DFT results

TaZrS4 in P2/m, neutral Ta vacancy, 24-atom cell / PBE+D3(BJ) / N(E) within ~0.4 eV of EF: 0.233 states/eV per atom
WSiC2 in P3m1, trigonal, (11-20) face, t_film = 6.2 Å / DFT-PBEsol / work function φ: 4.90 eV
MgZn3O4 in Cm, monoclinic, (010) face, t_film = 8.1 Å / DFT-PBEsol / calculated Eg^dir: 1.700 eV; vs measured: MgZn3O4 (alloy, P63mc): band gap = 3.83 eV (film, optical absorption)
TaSnS2Se2 in Pm, monoclinic, neutral S-on-Se antisite defect (next to 2 Sn and 1 Ta), periodic cell with 24 atoms / vdW-DF2 / N(E) within ~0.4 eV of EF: 0.329 states/eV per atom
ScAlCS in Pmm2, orthorhombic, neutral vacant Sc site, 32-atom host supercell, chemical potentials taken from the elemental phases / DFT-PBE / formation energy: 5.73 eV
MgZnO2 in R-3m, rhombohedral, (11-20) face, t_film = 9.1 Å / PBE0@PBE / E_vac − E_VBM: 6.66 eV
TiNiGe2 in Pmn21, orthorhombic / DFT-PBEsol / formation energy: -0.39 eV per atom
WSTe in Pm, monoclinic, isolated sheet, 2 layers thick / r2SCAN+rVV10 (remark: doubtful) / work function φ: 4.10 eV
Ga4Al4P7As in P3m1, trigonal, Ge dopant on a P site (site 3 of 7), x_Ge = 14.3% / WC (remark: doubtful) / cell spin magnetic moment: 0.330 μ_B / largest local spin magnetic moment μ_spin: 0.085 μ_B
hexagonal-diamond Ge, (10-10) face, d_slab = 10.4 Å, hydrogen termination / DFT-PBEsol / nucleus-to-nucleus film thickness excluding hydrogen atoms: 7.988 Å / shortest distance between non-H atoms: 2.445 Å
rock-salt PbTe, neutral Cu interstitial, supercell of 32 atoms, under tellurium-rich conditions / MACE-MPA-0 (machine-learned potential) / formation energy: 0.55 eV
Al5P3Sb2 in R3m, rhombohedral, neutral Al-on-Sb antisite defect (site 2 of 2), 40-atom host supercell, chemical potentials taken from the elemental phases / DFT (LDA) (remark: doubtful: it includes the strain energy of another functional's geometry) / formation energy: 1.78 eV
Mg5ZnO6 in Cmmm, orthorhombic, (010) face, t_film = 19.0 Å / LAK / calculated bandgap: 2.95 eV
Ge3SSeTe in P3m1, trigonal, isolated sheet, number of layers: 1 / rev-vdW-DF2 / cleaving energy: 0.94 J/m2
willemite-II Si3N4 in I-43d, cubic, O dopant on a N site, 1 out of 16 / DFT-PBEsol / calculated largest energy gap near the Fermi level: 3.640 eV / calculated occupied-unoccupied gap: 0.000 eV; vs measured: undoped Si3N4 (amorphous): band gap = 5.0 eV (stoichiometric)
CsCl-type CoFe, (110) face, t_film = 15.8 Å / DFT-PBEsol / average nearest-neighbor distance ⟨dNN⟩: 2.411 Å / extent of the slab's atomic coordinates along the surface normal: 13.99 Å / shortest nearest-neighbor distance: 2.339 Å